Computed values

When the (11-20) face of MnSiSb2 [P3m1, #156] (6.0-Å-thick slab) is calculated with DFT-LDA, the net moment is 0.92 μB/atom. When Y substituting for Ca in cotunnite-type CaH2 [Pnma] (1 in 8) is calculated with PW91, the calculated widest gap near the Fermi level is 2.888 eV and the calculated gap between filled and empty levels is 0.000 eV. We ran r2SCAN meta-GGA on the sodium silver chloride Na3Ag2Cl5 [Immm, #71] (remark: doubtful) and found that its hole mass (harmonic mean over directions) is 1.301 m_e. We ran vdW-DF-C09 on Ni3Ga4 intermetallic [C2/m, #12] and found that its density of states within about 0.2 eV of the Fermi level is 0.475 states/eV per atom. We ran DFT (PBE) on O substituting for N in In4NPAs2 [P1] (1 in 4) and found that its lattice constant a is 4.226 Å, its lattice constant b is 7.181 Å, its lattice constant c is 7.170 Å, its mean distance from the doped site to its 4 nearest neighbours is 2.569 Å and its change in volume per atom is 2.304 %. When Li3PSeS3 [Cm] is calculated with DFT-LDA (remark: doubtful), the hole mass (harmonic mean over directions) is 1.204 m_e. We ran MS2 on NaLiTaNbO6 [R3, #146] and found that its calculated band gap is 3.37 eV. We ran DFT (PBE) on the lithium gallium aluminum oxide Li2GaAlO4 [C2/m, #12] and found that its mean electron mass is 0.46 m_e. We ran HSE06 hybrid DFT on Ba4Zr2SnPbO12 [I4/mmm] and found that its calculated band gap is 2.24 eV. We ran DFT (PBEsol) on the (110) face of titanium tantalum silicide TiTaSi4 [F222, #22] (6.2-Å-thick slab) and found that its work function is 4.28 eV. We ran DFT-LDA on the (11-20) face of yttrium aluminum oxide YAlO3 [R-3c, #167] (5.3-Å-thick slab) and found that its electron affinity is 2.74 eV. We ran vdW-DF on K substituting for Ba (site 1 of 2) in Ba3HfTi2O9 [Pmm2] (1 in 6) (remark: doubtful) and found that its net spin moment of the cell is 0.000 μB and its largest spin moment on one atom is 0.000 μB. When the (110) face of titanium platinum silicide TiPtSi [F-43m, #216] (8.3-Å-thick slab) is calculated with revPBE, the ionization energy is 4.04 eV. When ScCu2N2I [P-6m2, #187] is calculated with DFT (PBEsol), the lowest optical phonon at the zone centre (negative if imaginary) is 38.49 cm⁻¹. We ran MACE-MPA-0 (machine-learned potential) on Co2Ni2Cu intermetallic [Immm, #71] (remark: without LO-TO splitting) and found that its top optical phonon is 252 cm-1. We ran SevenNet-0 (machine-learned potential) on an Y-on-Hf substitution in m-HfO2 (1-in-8 replacement) and found that its substitution energy is 2.43 eV. We ran DFT (PBE) on the (110) face of nickel gallium antimonide Ni3Ga2Sb2 [C2/m, #12] (10.9-Å-thick slab) and found that its surface energy is 0.98 J/m2. When a slab model of the (110) surface of Au2Al intermetallic (thickness ≈ 9 Å) is calculated with DFT-LDA, the lattice constant a is 4.676 Å, the lattice constant b is 8.743 Å, the mean distance to the nearest neighbour is 2.706 Å and the height between the outermost atoms is 7.070 Å. When the (010) face of hafnium zirconium titanium nitride HfZrTiN3 [Imm2, #44] (6.7-Å-thick slab) is calculated with DFT-LDA, the density of states within about 0.2 eV of the Fermi level is 0.353 states/eV per atom. When a neutral In-site vacancy in indium gallium arsenide In2GaAs3 [I-4m2, #119] (30-atom simulation cell, with respect to the elemental phases) is calculated with MACE-MPA-0+D3(BJ) (machine-learned potential), the defect formation energy is 1.94 eV. We ran r2SCAN meta-GGA on the (010) face of hafnium tungsten oxide HfWO4 [Cmmm, #65] (13.9-Å-thick slab) and found that its surface energy is 0.97 J/m2. We ran DFT (PBE) on thortveitite-type Cd2As2O7 [C2/m] and found that its volume is 14.4 Å³/atom. As measured, Cd2As2O7 (C2/m) has a volume of 13.55 Å³/atom (293 K, diffraction). We ran HSE06@PBE on the (001) face of m-ZrO2 (5.2-Å-thick slab) and found that its electron affinity is 2.43 eV. When ZrO2 (phase not stated) is measured, the electron affinity is 2.07 eV. When Sc3AlN4 [I4/mmm] is calculated with WC, the calculated widest gap near the Fermi level is 0.302 eV and the calculated gap between filled and empty levels is 0.302 eV. We ran r2SCAN meta-GGA on a neutral Te-site vacancy (next to 3 Ge and 3 Sb) in a sheet of GeSb2SeTe3 (28-atom simulation cell, with respect to the elemental phases) (remark: doubtful: it includes the strain energy of another functional's geometry) and found that its defect formation energy is 1.62 eV. We ran rev-vdW-DF2 on Au at a substitutional site in fcc Ag (1-in-27 replacement) (remark: doubtful) and found that its density of states within about 0.4 eV of the Fermi level is 0.268 states/eV per atom. When the (010) face of lithium tantalum niobium oxide Li2TaNbO6 [Amm2, #38] (6.6-Å-thick slab) is calculated with DFT (PBE), the electron affinity is 3.85 eV. When a neutral O-site vacancy (next to 1 Mg and 3 Zn) in magnesium zinc oxide MgZn3O4 [Pmm2, #25] ((001) biaxial strain ε = -1%, 32-atom cell, relative to the pure elements) is calculated with DFT-LDA (remark: doubtful: it includes the strain energy of another functional's geometry), the defect formation energy is 5.05 eV. We ran DFT (PBE) on the tantalum niobium vanadium oxide Ta2NbVO10 [Pm, #6] (remark: doubtful) and found that its mean electron mass is 1.83 m_e. We ran DFT-LDA on the indium gallium scandium nitride InGaScN3 [P21, #4] and found that its mean electron mass is 0.42 m_e. We ran AM05 on the mercury selenide HgSe [R3m, #160] (-1.2% biaxial strain in the (111) plane) and found that its calculated gap between filled and empty levels is 0.000 eV. When CsCl-type RbCl is calculated with MACE-MPA-0 (machine-learned potential), the volume is 31.7 Å³/atom. In experiments on RbCl (Fm-3m), the volume is 35.63 Å³/atom (diffraction).